Computed values

Q: What does PBEsol give for W₂V (Fmmm, No. 69)?
A: The cell volume per atom is 14.8 Å³ per atom.

Q: What does PBEsol give for rock-salt TiN (Fm-3m)?
A: The cell volume per atom is 9.3 Å³ per atom.
In experiments on it, the volume is 9.49 Å³/atom (diffraction).

Q: What does PBE give for antiperovskite AlLa₃C?
A: The cell volume per atom is 28.2 Å³ per atom.

Q: What does PBEsol give for RuTi (R3̄m, No. 166)?
A: The cell volume per atom is 14.1 Å³ per atom.
In experiments on RuTi (Pm-3m), the volume is 14.47 Å³/atom (diffraction).

Q: What does PBEsol give for HfTiSi4 (F222)?
A: The cell volume per atom is 14.8 Å³ per atom.

Task: estimate the Stillinger-Weber (force field) result for ordered ZnSe₀.₅Te₀.₅ (Pmn2₁, No. 31).
Answer: cell volume per atom 25.6 Å³ per atom

Task: estimate the LDA result for triclinic ruthenium tetraphosphide.
Answer: cell volume per atom 15.1 Å³ per atom
Experiment gives it a volume of 15.44 Å³/atom (diffraction).

Q: What does PBEsol give for Ge₂ZrTiO₈ (C222, No. 21)?
A: The cell volume per atom is 11.7 Å³ per atom.

Task: estimate the PBE result for Co₂Hf₂Mg₃Ba₂ (P2/m, No. 10).
Answer: cell volume per atom 25.2 Å³ per atom

Q: What does PET-MAD-S 1.6+D3(BJ) (machine-learned potential) give for Zn3Si2GeN6 (P31m)?
A: The cell volume per atom is 10.7 Å³ per atom.

Q: What does PW91 give for luzonite Al₀.₂₅Ga₀.₇₅As?
A: The cell volume per atom is 23.8 Å³ per atom.

Q: What does PET-OMAD-S (machine-learned potential) give for ordered Ga₀.₅Al₀.₅ (C2/m, No. 12)?
A: The cell volume per atom is 16.7 Å³ per atom.

Q: What does PET-MAD-S 1.6 (machine-learned potential) give for ordered GaP₀.₆As₀.₄ (R3m, No. 160)?
A: The cell volume per atom is 21.2 Å³ per atom.

Task: estimate the PBEsol result for GaCaGeH (P3m1, No. 156).
Answer: cell volume per atom 17.0 Å³ per atom
Experiment gives it a volume of 17.90 Å³/atom (diffraction).

Q: What does PET-OMat-S (machine-learned potential) give for SnCu₂Ag₂Ni₈Sb₃ (I4/mmm, No. 139)?
A: The cell volume per atom is 14.1 Å³ per atom.

Q: What does PW91 give for V2Co2SnSi (P-4m2)?
A: The cell volume per atom is 14.8 Å³ per atom.

Q: What does PBE+D3(BJ) give for Ga₆Al₂Te₃Se₃S₂ (Pm, No. 6)?
A: The cell volume per atom is 25.8 Å³ per atom.

Task: estimate the PBEsol result for SnCdSi₂O₇ (C2, No. 5).
Answer: cell volume per atom 12.0 Å³ per atom

Q: What does r²SCAN give for Cd2Sn3O8 (C2/m)?
A: The cell volume per atom is 13.7 Å³ per atom.

Q: What does PBEsol give for zirconium(III) nitride (P6₃/mmc, No. 194)?
A: The cell volume per atom is 12.3 Å³ per atom.
When ZrN (Fm-3m) is measured, the volume is 11.99 Å³/atom (diffraction).

Task: estimate the MACE-MPA-0+D3(BJ) (machine-learned potential) result for magnesium indium selenide (R3̄m, No. 166).
Answer: cell volume per atom 27.3 Å³ per atom

Q: What does PBE give for Sn₃Si₂GeO₁₂ (P2, No. 3)?
A: The cell volume per atom is 14.9 Å³ per atom.

Task: estimate the PBEsol result for Zr4As5P3 (Pm).
Answer: cell volume per atom 17.7 Å³ per atom

Q: What does PW91 give for Zn₂CdMgO₄ (Pm, No. 6)?
A: The cell volume per atom is 13.2 Å³ per atom.

Q: What does PBEsol give for quartz-type germanium oxide?
A: The cell volume per atom is 13.6 Å³ per atom.
In experiments on GeO2 (P3221), the volume is 13.53 Å³/atom (diffraction).

Task: estimate the PBEsol result for magnesium germanium nitride (R3m, No. 160).
Answer: cell volume per atom 12.0 Å³ per atom

Task: estimate the r²SCAN result for Sc2O3 (R-3c).
Answer: cell volume per atom 11.8 Å³ per atom
When Sc2O3 (Ia-3) is measured, the volume is 11.80 Å³/atom (diffraction).

Task: estimate the PBEsol result for ordered Hf₀.₅Ti₀.₅O₂ (P2₁/m, No. 11).
Answer: cell volume per atom 18.4 Å³ per atom

Task: estimate the EAM (force field) result for AlCo (P4/mmm).
Answer: cell volume per atom 10.9 Å³ per atom

Q: What does PBE give for rock-salt tin(II) selenide (Fm3̄m, No. 225)?
A: The cell volume per atom is 27.6 Å³ per atom.
Experiment gives SnSe (Fm-3m) a volume of 27.27 Å³/atom (diffraction).

Task: estimate the EAM (force field) result for elemental tantalum (Im3̄m, No. 229).
Answer: cell volume per atom 18.0 Å³ per atom
Experiment gives it a volume of 18.06 Å³/atom (diffraction).

Task: estimate the PET-OMat-S (machine-learned potential) result for Al₄N₃As (Amm2, No. 38).
Answer: cell volume per atom 13.3 Å³ per atom